Calculated properties

Crystal & Space group & System & Functional & Remark & Result & measured \\
\hline
antifluorite magnesium silicide & - & - & vdW-DF2 & without LO-TO splitting & ω_max(Γ) 246 1/cm & highest zone-centre phonon = 266.9 cm⁻¹ (300 K, infrared-active TO mode) \\
VAlTe2O8 & P21/c & structure from r2SCAN with the rVV10 vdW correction & HISS & - & theoretical electronic band gap 4.46 eV & band gap = 2.9 eV (UV-vis diffuse reflectance) \\
NaH (sodium hydride) & Fm-3m & - & r2SCAN & - & binding energy per atom relative to free atoms 2.00 eV per atom & cohesive energy = 91.8 kcal/mol (298 K) \\
perovskite sodium manganese trifluoride & - & - & B3LYP & - & bulk elastic modulus 63 GPa & - \\
spinel CoCr2O4 & Fd-3m & - & PBE+U & - & formation enthalpy -2.11 eV per atom & formation enthalpy = -1430 kJ/mol (298 K, thermochemical tables) \\
YAlO3 (yttrium orthoaluminate) & Pnma & - & PBEsol & - & static relative permittivity 17.1 & static permittivity = 16 (300 K, at 10 GHz) \\
δ-yttrium sulfide & - & - & HSEsol & - & formation enthalpy -2.37 eV per atom & formation enthalpy = -1180 kJ/mol (298 K) \\
orthorhombic lithium borohydride & - & - & revPBE & it relaxed far from the starting structure & formation enthalpy -0.30 eV per atom & formation enthalpy = -191 kJ/mol (orthorhombic) \\
CdCl2-type nickel iodide & - & - & r2SCANh & - & cell parameter a 3.965 Å; c lattice constant 20.804 Å & a = 3.927 Å (CdCl2 type) \\
defect chalcopyrite zinc thiogallate & - & - & vdW-DF2 & - & formation enthalpy -0.80 eV per atom & - \\
TiOBr (titanium oxybromide) & Pmmn & - & SCAN & in its own antiferromagnetic order & net magnetic moment μ 0.00 μB per atom & - \\
NbI5 (niobium pentaiodide) & P-1 & - & r2SCANh & - & formation enthalpy -0.56 eV per atom & NbI5 (phase not stated): formation enthalpy = -268.6 kJ/mol (298 K) \\
GaCd2AgS4 & Pmn21 & - & BEEF-vdW & - & formation enthalpy -0.60 eV per atom & - \\
EuAuSb & P63/mmc & - & HSE06+D3 & - & formation enthalpy -1.00 eV per atom & - \\
BaDy2CuO5 & Pnma & - & PBE+D3 & of the electrons alone, at long wavelengths & RI 2.56; Δn 0.525 & - \\
Ba3Cr2O8 & R-3m & - & HSE06 & - & cell parameter a 5.762 Å; c lattice constant 21.308 Å & a = 5.73, c = 21.368 Å (hexagonal (rhombohedral) high-temperature phase, 200 K, hexagonal setting, neutron powder diffraction) \\